Calculated properties

Cs2NaGaBr6 (space group Fm-3m), on the lattice of Cs2NaInBr6
functional: DD-r²SCANH
theoretical minimum direct band gap: 4.157 eV

Hg3Zn2Se5 (space group Imm2)
functional: B3LYP
theoretical minimum direct band gap: 0.824 eV

RbAuC2 (space group P4/mmm), on the lattice of KAuC2
functional: PBEsol
theoretical minimum direct band gap: 1.827 eV

orthorhombic LuScTe₂BrCl (space group #25), -3% equibiaxial strain in (001)
functional: HISS
theoretical minimum direct band gap: 1.592 eV

B3P2Sb (space group P3m1)
functional: r2SCAN
remark: doubtful: the gap is so narrow that the bands may be crossed or inverted
theoretical minimum direct band gap: 1.384 eV

orthorhombic KNbS₃ (space group #38)
functional: HSEsol
theoretical minimum direct band gap: 1.586 eV

tetragonal ordered Mg₀.₅Zn₀.₅Se₀.₂₅Te₀.₇₅ (space group #115), [100]–[001] shear strain: +2.25%
functional: r²SCAN0
theoretical minimum direct band gap: 3.515 eV
elastic strain energy: 1.145 meV per atom
shear stress τ: 0.559 GPa

trigonal Sn₃S₂Se₄ (space group #156), +1% [0001] uniaxial strain
functional: HSE06+D3(BJ)
theoretical minimum direct band gap: 1.714 eV
elastic strain energy: 0.262 meV per atom
σ (uniaxial, tension positive): 0.346 GPa

rhombohedral ordered Sn₀.₅Ge₀.₅S₀.₅Se₀.₅ (space group #160), under 1 GPa pressure
functional: r2SCAN
theoretical minimum direct band gap: 0.352 eV

monoclinic Pb₃CdSe₄ (space group #12), under biaxial strain of -2.25% in the (010) plane, other dimensions fixed
functional: HSE06
theoretical minimum direct band gap: 1.262 eV

MgZnO2 (space group I41/amd)
functional: LDA
theoretical minimum direct band gap: 3.144 eV
measured: MgZnO2 (alloy, P63mc): band gap 4.5 eV (film)

monoclinic NiPtAg₂O₄ (space group #10), +1.5% [010] uniaxial strain
functional: BEEF-vdW
theoretical minimum direct band gap: 0.496 eV

trigonal SrSbBiO₆ (space group #149)
functional: r²SCAN0
theoretical minimum direct band gap: 4.425 eV

rhombohedral ordered Ga₀.₂In₀.₈As₀.₆P₀.₄ (space group #160), under 3 GPa pressure
functional: HSE06
theoretical minimum direct band gap: 0.725 eV

orthorhombic CaSnSSe (space group #25)
functional: HSE06
theoretical minimum direct band gap: 0.403 eV

rhombohedral InGa₂BP₄ (space group #160), +0.5% equibiaxial strain in (0001)
functional: GW (G₀W₀@HSE06)
theoretical minimum direct band gap: 1.068 eV

Ba3Hf2TiO9 (space group P-3m1)
functional: TM
theoretical minimum direct band gap: 2.981 eV

CaC2-type barium dioxide
functional: HSE06
theoretical minimum direct band gap: 3.850 eV

InAlGa2TeSe3 (space group Cm)
functional: B1WC
theoretical minimum direct band gap: 1.444 eV

trigonal RbPbTlBr₆ (space group #149), -0.75% equibiaxial strain in (112̄0)
functional: evGW0@r²SCAN
theoretical minimum direct band gap: 3.949 eV

chalcopyrite copper gallium selenide, under 4 GPa pressure
functional: PBEsol
theoretical minimum direct band gap: 0.338 eV
measured: CuGaSe2 (I-42d) at ambient pressure: band gap 1.6 eV

zinc-blende InSb (space group F-43m), +2% uniaxial strain along [110], other dimensions held
functional: HSE06
theoretical minimum direct band gap: 0.184 eV
elastic strain energy: 4.675 meV per atom
σ (uniaxial, tension positive): 1.849 GPa
measured: unstrained InSb (F-43m): band gap 0.16 eV

tetragonal MgAlGaSnAs₄ (space group #82), under 2 GPa pressure
functional: PBEsol
theoretical minimum direct band gap: 0.866 eV

Janus SnSSe (space group P3m1), +2% uniaxial strain along [11-20]
functional: PBEsol+D3(BJ)
theoretical minimum direct band gap: 1.093 eV